{"compound": "Al3GaIn2As6", "space_group": "P31m, No. 157", "method": "evGW0@PBEsol", "computed electronic band gap [eV]": 1.54}
{"compound": "YLaS2", "space_group": "R-3m, No. 166", "method": "DFT-HSE06", "lowest Γ-point phonon frequency excluding acoustic modes (imaginary reported as negative) [1/cm]": 90.44}
{"compound": "AgSF6", "space_group": "Fm-3m, No. 225", "method": "DFT (LDA)", "formation energy per atom [eV atom⁻¹]": -1.57}
{"compound": "Cu3ZnO4", "space_group": "Pmm2, No. 25", "method": "DFT (LDA)", "D(E) averaged from about 0.2 eV below to about 0.2 eV above E_F [states/eV per atom]": 0.485, "largest on-site spin moment [Bohr magnetons]": 0.000}
{"compound": "Sr2CrNbO6", "space_group": "C2/m", "method": "DFT-r2SCAN", "remark": "not the ground state; without LO-TO splitting", "highest Γ-point phonon frequency [1/cm]": 829}
{"compound": "HfCr2N", "space_group": "P4/nmm", "system": "on the lattice of HfV2N", "method": "DFT-r2SCAN", "D(E) averaged from about 0.2 eV below to about 0.2 eV above E_F [states/eV per atom]": 0.600}
{"compound": "PdAu4La", "space_group": "F-43m, No. 216", "method": "HISS", "average volume per atom [Å³/atom]": 20.0}
{"compound": "PtTe", "space_group": "R-3m, No. 166", "method": "r²SCAN+D3(BJ)", "unit-cell parameter a [Å]": 3.956, "lattice constant c [Å]": 20.20, "ρ [g/cm³]": 11.74, "nearest-neighbor distance averaged over all atoms [Å]": 2.598, "minimum distance from Pt to its nearest neighbors [Å]": 2.598, "longest center-to-vertex distance in the Pt coordination polyhedron [Å]": 2.725, "measured": "a = 3.958, c = 19.819 Å (295 K, powder X-ray diffraction)"}
{"compound": "tetragonal LaVO4", "space_group": "I41/amd", "system": "+3% uniaxial strain along [001]", "method": "DFT-PBEsol", "strain energy E_s [meV atom⁻¹]": 9.054, "stress along the uniaxial loading direction (positive for tension) [GPa]": 6.348}
{"compound": "ZrYB4", "space_group": "P6/mmm, No. 191", "method": "DFT-PBEsol", "B_0 [GPa]": 208}
{"compound": "Ti2Ta2GeSi", "space_group": "P4mm, No. 99", "system": "+2.25% shear strain between [110] and [001]", "method": "DFT-PBEsol", "D(E) averaged from about 0.2 eV below to about 0.2 eV above E_F [states/eV per atom]": 0.555, "strain energy E_s [meV atom⁻¹]": 1.999, "shear stress [GPa]": 1.863}
{"compound": "AlMo2TaB8", "space_group": "P6/mmm, No. 191", "method": "DFT-r2SCAN", "electrical resistivity at 300 K [μΩ cm]": 29.3}
{"compound": "1T-niobium ditelluride", "system": "+1.5% uniaxial strain along [11-20]", "method": "HSE12", "computed electronic band gap [eV]": 0.00, "measured": "unstrained NbTe2 (C2/m): band gap 0 eV (a metal, no gap)"}
{"compound": "Mg4Co", "space_group": "I4/m", "method": "DFT-HSE06", "D(E) averaged from about 0.2 eV below to about 0.2 eV above E_F [states/eV per atom]": 0.224}
{"compound": "Cs2CdTe2", "space_group": "Ibam", "method": "DFT-PBEsol", "elastic-constant Debye temperature T_D [K]": 102.5}
{"compound": "lead hafnate", "space_group": "R3m, No. 160", "system": "-0.75% biaxial strain in the (0001) plane", "method": "DFT-HSE06", "average volume per atom [Å³/atom]": 14.1, "measured": "unstrained PbHfO3 (Pbam): volume 14.12 Å³/atom (diffraction)"}
{"compound": "GaKTe2", "space_group": "I4/mcm, No. 140", "method": "DFT-r2SCAN", "highest Gamma-point phonon wavenumber of the calculated cell [1/cm]": 226.6}
{"compound": "SnTi2CGe2", "space_group": "I-4m2", "method": "DFT (LDA)", "D(E) averaged from about 0.2 eV below to about 0.2 eV above E_F [states/eV per atom]": 0.529}
{"compound": "LiLuNiSn", "space_group": "F-43m", "system": "+2% biaxial strain in the (001) plane", "method": "DFT-HSE06", "average volume per atom [Å³/atom]": 17.1}
{"compound": "BaKSb", "space_group": "F-43m, No. 216", "method": "DFT-PBEsol", "ε_s": 9.8}
{"compound": "Ga5AgTe8", "space_group": "P-42m, No. 111", "method": "DFT-r2SCAN", "remark": "without LO-TO splitting", "highest Γ-point phonon frequency [1/cm]": 236}
{"compound": "CsLiNiF6", "space_group": "P312", "method": "DFT-r2SCAN", "formation energy per atom [eV atom⁻¹]": -2.44}
{"compound": "Bi2MgSrCs2", "space_group": "P-4m2, No. 115", "method": "PBEsol+D3", "average volume per atom [Å³/atom]": 41.7}
{"compound": "Mg3Pb3Se5Te", "space_group": "P3m1, No. 156", "method": "DFT-HSE06", "computed electronic band gap [eV]": 1.77}
{"compound": "GaIn3Se6", "space_group": "R3, No. 146", "system": "on the lattice of In3GaS6", "method": "MACE-MPA-0 (machine-learned potential)", "remark": "without LO-TO splitting", "highest Γ-point phonon frequency [1/cm]": 272}
{"compound": "Ca3ZnO4", "space_group": "Cmmm", "method": "DFT-r2SCAN", "longest center-to-vertex distance in the Zn coordination polyhedron [Å]": 2.334}
{"compound": "Al3As2Sb", "space_group": "P3m1, No. 156", "method": "DFT-r2SCAN", "remark": "without LO-TO splitting", "highest Γ-point phonon frequency [1/cm]": 382}
{"compound": "HfAl2Si", "space_group": "I-4m2", "method": "DFT-HSE06", "remark": "doubtful: it includes the strain energy of another functional's geometry", "formation energy per atom [eV atom⁻¹]": -0.40}
{"compound": "PbTiTeO6", "space_group": "P312", "method": "DFT (LDA)", "remark": "doubtful: it includes the strain energy of another functional's geometry", "formation energy per atom [eV atom⁻¹]": -2.11}
{"compound": "V4NbTi", "space_group": "F-43m, No. 216", "method": "rev-vdW-DF2", "D(E) averaged from about 0.2 eV below to about 0.2 eV above E_F [states/eV per atom]": 1.793}
{"compound": "B20 RuGe", "space_group": "P213, No. 198", "system": "+1% uniaxial strain along [111]", "method": "DFT-PBEsol", "strain energy E_s [meV atom⁻¹]": 1.281, "stress along the uniaxial loading direction (positive for tension) [GPa]": 2.938}
{"compound": "AgAuCl6", "space_group": "R-3, No. 148", "system": "-0.5% biaxial strain in the (0001) plane", "method": "DFT-HSE06", "remark": "without LO-TO splitting", "highest Γ-point phonon frequency [1/cm]": 329}